Calculated properties

Sr₂Ga₃Ge [No. 25] | PET-OMat-S (machine-learned potential) | volume: 26 Å^3/atom
ScAl₄P₅ [No. 82] | GFN1-xTB (tight binding) | Voigt–Reuss–Hill shear modulus: 28.67 GPa | Young's modulus (Voigt–Reuss–Hill average): 75.84 GPa | elastic tensor component C11: 101.0 GPa | elastic tensor component C12: 52.30 GPa | elastic tensor component C13: 59.47 GPa | elastic tensor component C33: 96.98 GPa
Ba₂SrMg₆N₆ [No. 162] | DFT-PBEsol | K_0: 94 GPa
AlBNP [No. 26], +1.5% biaxial strain in the (100) plane | DFT-HSE06 | computed E_g (direct): 1.935 eV
Mg₄Cl₃FAt₄ [No. 121] | PET-MAD-S 1.6+D3(BJ) (machine-learned potential) (remark: without LO-TO splitting) | highest Γ-point phonon frequency: 321 cm⁻¹
B20 NiSi [P213], -1.2% uniaxial strain along [111] | AM05 | volume: 11 Å^3/atom [experimental value: unstrained NiSi (Pnma): volume = 12.15 Å³/atom (diffraction)]
Sr₂CaSbBr₂Cl [No. 123] | MS1 | formation energy from the elements: -1.9 eV/atom
MgGa₂Ge [No. 123] | PET-OMAD-S (machine-learned potential) | elastic tensor component C44: 8.48 GPa | Poisson's ratio (Voigt–Reuss–Hill average): 0.407 | polycrystalline P-wave velocity: 3.697 km/s | transverse wave speed c_T in a polycrystalline solid: 1.466 km/s | Debye temperature from elastic constants: 188.9 K
TaW₂N₃ [No. 155] | DFT-PBEsol | K_0: 391 GPa
zinc silicate [No. 65] | rigid-ion Morse (force field) | volume: 10 Å^3/atom [experimental value: Zn2SiO4 (R-3): volume = 12.46 Å³/atom (diffraction)]
MgSnSiO5 [Cc] | DFT-PBEsol | K_0: 119 GPa
Tl₃SeCl [No. 12], on the lattice of Tl3SCl | r2SCAN+rVV10 (remark: without LO-TO splitting) | highest Γ-point phonon frequency: 166 cm⁻¹
Ag₄Sn₂S₂TeSe₃ [No. 1] | DFT-r2SCAN | volume: 27 Å^3/atom
SnSi5 [I-4m2], -1.5% uniaxial strain along [001] | revPBE0 | computed E_g (direct): 1.535 eV
Ca₂NiAuIn₄ [No. 38] | optB88-vdW (remark: doubtful: it includes the strain energy of another functional's geometry) | formation energy from the elements: -0.5 eV/atom
Rb₂Cu₂HfS₄ [No. 21], -1.5% uniaxial strain along [001] | r2SCAN-L | volume: 24 Å^3/atom